With rVV10, we obtain for Sc2CF2 in R-3m an average volume per atom of 13 Å^3/atom.

With r²SCAN, we obtain for Hf4RhAg in P4/mmm an average volume per atom of 20 Å^3/atom.

Calculations on Sc5FeS6 in P-31m with r²SCAN (remark: not the ground state; without LO-TO splitting) yield a highest Γ-point phonon frequency of 325 cm-1.

With GGA-PBEsol, we obtain for L21 TiCo2Al (under biaxial strain of +2.4% in the (001) plane) a minimum optical phonon frequency ω_min at the Γ point (imaginary modes negative) of 204.9 cm-1.

Calculations on Mg2Co3Ga in R-3m (+2% biaxial strain in the (0001) plane, other dimensions held) with PBEsol+DMFT yield a max. long-lived d moment (PM state) of 0.776 μB, a largest instantaneous d-shell magnetic moment of 1.530 μB and a quasiparticle mass enhancement 1/Z of 2.530.

With HSE, we obtain for GaAlB3N5 in R3m (20 GPa) a theoretical minimum direct band gap of 4.910 eV.

With B3PW91, we obtain for magnesium metagermanate in R32 (lattice parameters set to MgSiO3 values) a theoretical minimum direct band gap of 6.417 eV. In the lab, unstrained MgGeO3 (Pbca) shows an optical gap of 5.68 eV (polycrystal, 295 K, diffuse reflectance).

With rSCAN, we obtain for GaAlBN3 in Imm2 (remark: doubtful: it includes the strain energy of another functional's geometry) a heat of formation of -0.9 eV per atom.

Calculations on Fe2InPb in Imm2 with GGA-PBEsol yield a density of states N(E) averaged over approximately E_F ± 0.4 eV of 0.684 states/eV per atom, a spin polarisation near the Fermi level of -28.65 %, a polycrystalline shear modulus in the Voigt-Reuss-Hill approximation of 56.26 GPa, a polycrystalline Young's modulus (Hill) of 141.9 GPa, a highest zone-center phonon frequency of the computed cell of 263.4 cm-1 and a largest atomic spin magnetic moment of 2.016 μB.

Calculations on BaMnSnSb in Cmcm with GGA-PBEsol yield an average volume per atom of 27 Å^3/atom.

With rev-vdW-DF2, we obtain for TaVSn2 in Imm2 a density of states N(E) averaged over approximately E_F ± 0.4 eV of 0.707 states/eV per atom.

With HSE06+D3(BJ), we obtain for InGa5Te3Se3 in Cm (remark: without LO-TO splitting) a highest Γ-point phonon frequency of 301 cm-1.

With GGA-PBEsol, we obtain for Pb5Se4Te in Immm a heat of formation of -0.5 eV per atom.

Calculations on HfPtSi in F-43m with WC yield a hole eff. mass (directional harmonic avg.) of 0.429 m₀.

With GGA-PBEsol, we obtain for Mg3Sc2Os in P4/mmm a heat of formation of -0.2 eV per atom.

Calculations on Cs2Sr2PAs in P4mm with mTASK yield a CBM effective mass of 0.76 m₀.

Calculations on FeIn in P6/mmm with HSE yield an average volume per atom of 19 Å^3/atom.

Calculations on chromium monocarbide in Cmcm with r²SCAN yield a density of states N(E) averaged over approximately E_F ± 0.2 eV of 0.540 states/eV per atom and a mean Fermi speed of 3.876 10⁵ m/s.

With SCAN+rVV10, we obtain for CoPdCu2N in P4/mmm (-4.5% (001) biaxial strain, out-of-plane dimension fixed) a spin polarisation near the Fermi level of -75.81 %, a largest atomic spin magnetic moment of 1.536 μB and a ⟨σ_∥⟩ (tension positive) of -27.59 GPa.

Calculations on Ga4TeSe2S in Pm with MS2 (remark: doubtful: it includes the strain energy of another functional's geometry) yield a heat of formation of -0.5 eV per atom.

With DD-RSH-CAM, we obtain for Cs2RbAsF6 in Fm-3m (+1.6% [110] uniaxial strain) a theoretical minimum direct band gap of 8.532 eV.

Calculations on LaAlSeS in Pm (under biaxial strain of -0.8% in the (001) plane) with HISS yield an average volume per atom of 23 Å^3/atom.

With SOGGA, we obtain for wurtzite cadmium(II) selenide in P63mc (-1.5% [11-20] uniaxial strain) an average volume per atom of 28 Å^3/atom. Experimentally, unstrained CdSe (P63mc) has a volume of 28.05 Å³/atom (diffraction).

Calculations on L12 TiNi3 in Pm-3m with GGA-PBEsol yield a K_0 of 216 GPa.

Calculations on BaCaBO3F in P-6 with GGA-PBEsol yield a Debye temperature Θ_D from the average sound velocity of 375.2 K.

Calculations on Al2TeSe in C2 with r2SCAN+rVV10 (remark: doubtful: it includes the strain energy of another functional's geometry) yield a heat of formation of -0.3 eV per atom.

Calculations on Li2CsCl3 in Immm with GGA-PBEsol yield a minimum optical phonon frequency ω_min at the Γ point (imaginary modes negative) of 57.88 cm-1.

Calculations on Y6MoO12 in R-3 (+3% uniaxial strain along [11-20], other dimensions held) with r²SCAN yield a static relative permittivity of 40.

Calculations on rock-salt SnSe in Fm-3m (+1.2% uniaxial strain along [110]) with GGA-PBEsol (remark: doubtful; without LO-TO splitting) yield a highest Γ-point phonon frequency of 40 cm-1.

With r²SCAN, we obtain for FeRhF6 in R-3 (remark: without LO-TO splitting) a highest Γ-point phonon frequency of 590 cm-1.

With MACE-MPA-0+D3(BJ) (machine-learned potential), we obtain for ZnTl2SiP4 in I-42m a polycrystalline shear modulus in the Voigt-Reuss-Hill approximation of 27.83 GPa, a polycrystalline Young's modulus (Hill) of 74.86 GPa, an elastic constant C11 of 105.7 GPa, an elastic constant C12 of 64.86 GPa, an elastic constant C13 of 68.16 GPa and an elastic constant C33 of 111.6 GPa.

With SevenNet-l3i5 (machine-learned potential), we obtain for Sr5CaMg2Ag4 in I4/mmm an average volume per atom of 32 Å^3/atom.